DFT results

Compound  Symmetry  System  Method  Remark  Result  experiment
amorphous TiO<sub>2</sub> surface with an OH density of 4.1 nm⁻²  -  reaction [C6H6N]* + Ti(NMe2)4 → NMe2* + [C6H6N]Ti(NMe2)3 (Ti(NMe2)4 = tetrakis(dimethylamido)titanium) at a full inhibitor layer of aniline (bound by aniline + OH* → C6H6N* + H2O; 2.7 per nm²), less one molecule per cell,, 1.46 nm² surface unit cell, gas-phase pressure of 10 Pa  transition-state theory on rev-vdW-DF2//r2SCAN+rVV10  not checked against measurements; no saddle was found; one patch of a glass that a learned potential made; the products lie above the transition state; with estimated vibrations  lg(r<sub>net</sub> / s⁻¹) per site, competing pathways excluded, T = 150 °C 3.5; lg(r<sub>net</sub> / s⁻¹) per site, competing pathways excluded, T = 250 °C 2.9; lg(r<sub>net</sub> / s⁻¹) per site, competing pathways excluded, T = 350 °C 1.9  -
tantalum monophosphide  I4<sub>1</sub>md  freestanding 0.65 nm (112) film, asymmetric slab of 6 atomic layers, Ta-terminated top surface  RPBE on rescaled r2SCAN geometries  functionals differ widely on its moments  DOS at E<sub>F</sub> 0.876 states/(eV atom)  -
amorphous InGaZnO4 of low density (5.53 g/cm³)  -  In atom (bonded to 5 O; to 4 O without the defect; 2.98 Å from the defect) at interstitial H (charge -1; as a hydroxyl; nearest metals Ga at 2.6 Å, Ga at 2.7 Å, Zn at 2.8 Å, In at 2.9 Å and In at 3.0 Å)  HSE06 on r2SCAN geometries  such values missed their lab check, which had only other elements; a learned potential made the glass; metals trap two of the electrons, and in HSE06 such forms are almost never as stable as charge +1; includes a lasting rearrangement of the glass  ¹¹⁵In NMR quadrupolar coupling parameter C_Q -183 MHz  -
short-circuited Ru(0001)/wurtzite Al<sub>0.67</sub>Sc<sub>0.33</sub>N(0001)/Ru(0001) capacitor  -  6 cation planes thick, ordered alloy with zigzag chains of the rarer cation, hcp Ru strained to fit the film, abrupt single-domain model, at the interface that the polarization points away from  r2SCAN+rVV10  not checked against measurements  number of contacts from film N to electrode Ru, normalized by interface area 16.9 per nm²; shortest distance from a film nitrogen atom to an electrode ruthenium atom 2.06 Å; mean interfacial bond length between film N and electrode Ru 2.29 Å; number of contacts from film Al to electrode Ru, normalized by interface area 13.3 per nm²; shortest distance from a film aluminum atom to an electrode ruthenium atom 2.69 Å; mean interfacial bond length between film Al and electrode Ru 2.91 Å  -
gas-phase dissociation ScH(NHMe)2⁺ (rearranged) → Sc(NHMe)2⁺ + H  -  -  ωB97M-V//ωB97X-D3(BJ)  not checked against measurements  dissociation energy (T = 0 K) 2.13 eV  -
the reaction SiH4* → SiH3* + H* on Mo(110) precovered with 2.9 (CH3)3CN per nm²  -  1.75 nm² cell  harmonic transition-state theory on rev-vdW-DF2  this method missed its lab check on clean surfaces' barriers  log10 of the probability of reaction per impinging gas molecule at 300 °C, provided the layer does not block it 0.0  -
W native oxide, modeled as a-WO<sub>3</sub> with 4.1 OH/nm²  -  reaction O-[C3H9Si]* + Hf(NMe2)4 → O-Hf(NMe2)3* + [C3H9Si]NMe2 (Hf(NMe2)4 = tetrakis(dimethylamido)hafnium) at a full inhibitor layer of (dimethylamino)trimethylsilane (bound by SiMe3(NMe2) + H* → SiC3H9* + C2H7N; 2.7 per nm²), 1.46 nm² surface unit cell, gas-phase pressure of 10 Pa  transition-state theory on r2SCAN+rVV10  not checked against measurements; a lower path may exist; a surface atom is drawn up, over an unknown barrier; an unconfirmed saddle; one patch of a glass that a learned potential made; with estimated vibrations  Arrhenius activation energy of the surface reaction starting from the adsorbed state at 250 °C 2.53 eV; base-10 logarithm of the Arrhenius A factor for reaction from the adsorbed precursor state in s⁻¹ at 250 °C 9.6; decadic logarithm of the rate coefficient in s⁻¹ for reaction out of the adsorbed state at 250 °C -14.8; log k<sub>b</sub> (base 10, backward reaction, s⁻¹) at 250 °C 2.3; log10 of the fraction of impinging molecules that react at 250 °C -28.5  -
SnS-structured monolayer SnSe  -  -2% equibiaxial strain, relaxation seeded with a polar structure  r2SCAN+rVV10  not checked against measurements  valence band maximum relative to the vacuum above (at 0.78 of the way from Γ to X) -4.469 eV; E<sub>CBM</sub> at wave vector 0.80 × ΓY w.r.t. the vacuum above the top surface -3.252 eV  -
gas-phase ion-pair dissociation e⁻ + SnCl<sub>3</sub>Br → SnCl<sub>2</sub>Br⁺ + Cl⁻ + e⁻  -  -  ωB97M-V//ωB97X-D3(BJ)  not checked against measurements  thermodynamic threshold energy at 0 K 8.47 eV  -
reaction Co(EtCp)* → Co(cyclo[C(CHCH3)CHCHCHCH])* + H* on Co(0001)  -  -  r2SCAN+rVV10//rev-vdW-DF2  the same calculation in rev-vdW-DF2 missed its lab check; the barrier may be too low, as DFT didn't follow the whole path  activation energy from the adsorbed reactant 0.96 eV  -
gas-phase ligand-exchange reaction SiH(CH<sub>3</sub>)<sub>3</sub> + Si<sub>2</sub>H<sub>6</sub> → SiH<sub>2</sub>(CH<sub>3</sub>)<sub>2</sub> + CH<sub>3</sub>SiH<sub>2</sub>SiH<sub>3</sub>  -  -  ωB97X-D3(BJ)  -  S(products) − S(reactants) at 298 K and 1 bar 18.6 J/(mol K); ΔZPE_rxn 1.6 kJ/mol  -
Rh  Fm-3m  Nb on Rh's site  RPBE  the same calculation in PBEsol missed its lab check  diagonal component of the isotropic elastic dipole tensor, P<sub>11</sub> = P<sub>22</sub> = P<sub>33</sub> (positive for lattice expansion) 5.1 eV  -
graphite(0001) slab  -  one impact of a neutral 30 eV Ar atom, incident along the normal, on a line that passes 0.70 Å from C at the top and 0.72 Å from C at the top, slab at 0 K  r2SCAN molecular dynamics  one trajectory, not a mean  maximum penetration depth of Ar below the topmost surface atom (negative if above it) -0.72 Å; minimum projectile–C distance along the trajectory 1.63 Å; maximum recoil energy E<sub>r</sub>,max of C slab atoms 4.55 eV  -
4H-SiC  P63mc  B on C's site next to a vacancy of C, 4H polytype, charge -1, on the C site with 4 Si at 1.89 Å, atom: C with 4 Si at 1.85 to 1.89 Å, 3.1 Å from the defect  r2SCAN  -  ground-state Bader charge of C -2.75 e; change in C Bader charge relative to the perfect crystal -0.02 e  -
bare tungsten(110)  -  tetrakis(dimethylamido)hafnium adsorbed on a full inhibitor layer of ethanol (bound by EtOH → C2H5O* + ½ H2; 6.7 per nm²), in-plane cell area 1.48 nm²  transition-state theory on r2SCAN+rVV10  not checked against measurements; with estimated vibrations  log10 of the rate coefficient for molecular desorption in s⁻¹ at 150 °C 11.7  -
peroxide defect formed by hole self-trapping (charge state +2) in a-In<sub>2</sub>O<sub>3</sub>  -  residing within a few Å of an O atom with states at the top of the valence band, original first shell: In at 2.03, 2.07 and 2.07 Å  HSE06  a learned potential made the glass; not checked against measurements, and a related check on crystals missed; a single hole may be bound too weakly; one site in one model  effective correlation energy U_eff -0.90 eV  -
ditantalum boride  I4/mcm  -  r2SCAN+rVV10//rev-vdW-DF2  not checked against measurements; has imaginary modes  heat of formation at 298 K from harmonic phonons -0.606 eV per atom  -
IrCl* dissociation into Ir* + Cl* over Si-terminated IrSi(011) (axis order b < a < c)  -  -  rev-vdW-DF2  this method missed its lab check  activation energy from the adsorbed reactant 0.32 eV  -
formation of the [Co(C<sub>2</sub>H<sub>5</sub>O<sub>7</sub>P<sub>2</sub>)(H<sub>2</sub>O)<sub>4</sub>]⁻ anion by H⁺ release from aqueous [Co(C<sub>2</sub>H<sub>6</sub>O<sub>7</sub>P<sub>2</sub>)(H<sub>2</sub>O)<sub>4</sub>]  -  ligand, in any protonation state: 1-hydroxyethane-1,1-diphosphonate  r2SCAN-D4/SMD//B3LYP-D4 with 12 explicit outer waters  the same calculation in ωB97M-V/SMD missed its lab check; the method's mean absolute error on like measurements is 2.6 log units  −log K<sub>a</sub> at 25 °C 2.8  -
cyclo[CH(O)CH<sub>2</sub>CH<sub>2</sub>CHCHCH<sub>2</sub>CH<sub>2</sub>CH]_ad + O_ad → cyclo[C(O)CH<sub>2</sub>CH<sub>2</sub>CHCHCH<sub>2</sub>CH<sub>2</sub>CH]_ad + OH_ad on the (111) surface of Cu  -  -  r2SCAN+rVV10//rev-vdW-DF2  the same calculation in rev-vdW-DF2 missed its lab check  activation barrier from reactants adsorbed at infinite separation 1.04 eV  -
the reaction 7/2 [AlH(CH3)2]2(g) + TiF4(g) → TiAl2(s) + 4 Al(CH3)2F(g) + AlH2(CH3)(g) + 5 CH4(g)  -  -  ωB97M-V with measured sublimation enthalpies and rev-vdW-DF2's formation energy of the solid  this method missed its lab check  heat of reaction at 298 K (ΔH) -2.04 eV  -
gas-phase dissociation SiHMe3 → SiMe3 + H  -  -  CCSD(T)//ωB97X-D3(BJ)  not checked against measurements  bond strength (BDE, 0 K) 4.01 eV  -
W(CH3NCH2)(N(CH3)2) adsorbed on Si-terminated tetragonal WSi2(112)  -  -  rev-vdW-DF2  this method missed its lab check  ΔE<sub>form</sub> (ref. W(s), CH<sub>4</sub>(g), NH<sub>3</sub>(g), H<sub>2</sub>(g)) 2.26 eV  -
HBr/Si<sub>0.5</sub>Ge<sub>0.5</sub>(100)-p(2×2), bare surface, buckled dimers  -  intact molecule, surface coverage 0.82 nm^-2  RPBE-D3//r2SCAN+rVV10  the same calculation in r2SCAN+rVV10 missed its lab check; one random arrangement of the alloy; at best metastable, as a reacted form is lower in r2SCAN+rVV10  binding energy to the surface (negative if bound) -0.33 eV  -
amorphous HfO2 with 6.7 OH per nm²  -  reaction O-H* + HfCp(NMe2)3 → O-Hf(C5H5)(NMe2)2* + HNMe2 (HfCp(NMe2)3 = (cyclopentadienyl)tris(dimethylamido)hafnium) at a full inhibitor layer of trichloro(propyl)silane (bound by Si(nPr)Cl3 + H* → SiC3H7Cl2* + HCl; 2.5 per nm²), less one molecule per cell,, 1.19 nm² cell  HSE06-D3(BJ)//r2SCAN+rVV10  not checked against measurements; a surface atom is drawn up, over an unknown barrier; one patch of a glass that a learned potential made  reaction energy before product desorption, relative to the separated reactants -0.65 eV; ΔE<sub>r</sub> for non-interacting reactants going to non-interacting products -0.20 eV  -
RuAl  Pm-3m  randomly placed Cu atoms on Ru sites, 2.8 per 100 lattice sites, or 6% of the Ru sites  PBEsol  -  minimum Cu–Cu nearest-neighbor distance 3.07 Å; minimum interatomic distance r<sub>min</sub> for Cu-Ru pairs 2.86 Å; minimum interatomic distance r<sub>min</sub> for Cu-Al pairs 2.58 Å; minimum Ru–Ru nearest-neighbor distance 2.94 Å; minimum interatomic distance r<sub>min</sub> for Ru-Al pairs 2.52 Å; minimum Al–Al nearest-neighbor distance 2.85 Å  -
gaseous ReMe⁻  -  anion of: methylrhenium  ωB97M-V//ωB97X-D3(BJ)  -  spin degeneracy of the electronic ground state 6  -
CH<sub>2</sub>F<sub>2</sub> on Ir(111) precovered with 0.25 ML O in fcc sites, (2×2) cell  -  intact molecule, surface coverage 0.98 nm^-2  r2SCAN+rVV10  -  deformation energy of the surface 0.01 eV; deformation energy of the adsorbate 0.01 eV; adsorbate-surface interaction energy E<sub>int</sub> at the adsorbed geometry -0.42 eV; non-local van der Waals contribution to the adsorption energy -0.23 eV; ZPE change on adsorption 0.02 eV; highest harmonic wavenumber of the adsorbate 3135 cm⁻¹  -
cleavage of the Zn–O bond in the Zn(OH)(H<sub>2</sub>O)<sub>2</sub>–OGa(OH)<sub>2</sub>(H<sub>2</sub>O) cluster (a model of In, Ga, Zn or Sn oxide, e.g. IGZO or ITO) by aqueous HF<sub>2</sub>⁻  -  3 additional explicit water molecules, 1 M etchant, pathway in which the metal first binds the incoming group  ωB97M-V/SMD//B3LYP-D4  this method missed its lab check; includes the metal's uptake of water; the metal may hold too few waters; forms with a further bridge, which can be much lower, were left out  product-complex free energy at 25 °C, referenced to the free reactants -13.4 kJ/mol  -
LiRuGa2  Fm-3m  -  PBEsol  -  lattice constant a 5.981 Å  a = 6.077 Å (diffraction)
oxygen vacancy with 2 incorporated fluorine atoms near the interface of amorphous HfO<sub>2</sub> on amorphous In<sub>3</sub>GaZn<sub>2</sub>O<sub>8</sub>  -  0.0 angstroms inside the HfO<sub>2</sub> (amorphous) from interface 2  r2SCAN  one site in one model; includes a wider rearrangement of the stack; a lower structure may be missing; not checked against measurements  passivation energy with respect to molecular F<sub>2</sub> for E<sub>F</sub> at midgap of amorphous In<sub>3</sub>GaZn<sub>2</sub>O<sub>8</sub> (exothermic < 0) -5.83 eV; energy of the passivation reaction with 2 HF that releases H<sub>2</sub> (negative = exothermic), E<sub>F</sub> at midgap of amorphous In<sub>3</sub>GaZn<sub>2</sub>O<sub>8</sub> -0.19 eV  -
gas-phase reaction CH3CH(CH3)CH(CH3)CH3 → 2 CH3CHCH3  -  -  a collision-limit estimate on PBE0-D3(BJ) with Lindemann falloff  not checked against measurements  log10 of an upper bound on the rate constant in s⁻¹ at 300 °C, in 100 Pa of N<sub>2</sub> -8.8  -